{"compound": "Rh", "space_group": "#194", "system": "(0001) biaxial strain, ε = +1%", "method": "r²SCAN+SOC", "average volume per atom [Å3/atom]": 13.9, "experiment": "unstrained Rh (Fm-3m): volume 13.75 Å³/atom (diffraction)"}